Simulation summary

crystal	symmetry	case	measured	method	theoretical smallest valence-to-conduction band gap at the same k-point [eV]
(11-20) wurtzite HgTe surface	#186	4.6 Å thick layer	bulk HgTe (F-43m): band gap 0 eV (a semimetal, at an unstated temperature)	HSE06	2.324
orthorhombic RuSeTe	#31	-	-	rSCAN	1.056
(110) NaCl-type CaSe surface	-	8.4 Å thick layer	bulk CaSe (NaCl structure, Fm-3m): smallest direct gap 4.9 eV (2 K, at X)	HSE06	2.887
(10-10) 2H-GaP surface	-	10.1 Å thick layer	GaP (P63mc): band gap 2.19 eV (nanostructure, film, 10 K, photoluminescence excitation)	r2SCAN	1.830
TiO2	P3121	(10-11) surface, 3.9 Å film	bulk TiO2 (anatase, I41/amd): smallest direct gap 3.98 eV (experiment quoted from earlier work)	PBE	2.647
2H-GaS	-	-	smallest direct gap 2.8 eV (298 K, approximate one-photon absorption edge)	PBE0@PBE	3.274
α-quartz GeO2	P3221	(0001) surface, 9.4 Å film	bulk GeO2 (hexagonal, quartz type, P3121): band gap 6.6 eV	HSE06@PBE	4.925
tetragonal ordered PbS0.5Se0.5	#129	-	PbS0.5Se0.5 (alloy, Fm-3m): band gap 0.33 eV (300 K)	PW91	0.249